* 2H-ZnS, +1.5% isotropic strain within the (0001) plane: PET-OMAD-S (machine-learned potential) volume per atom 19.6 A^3/atom [expt.: unstrained ZnS (P63mc): volume 19.81 Å³/atom (diffraction)]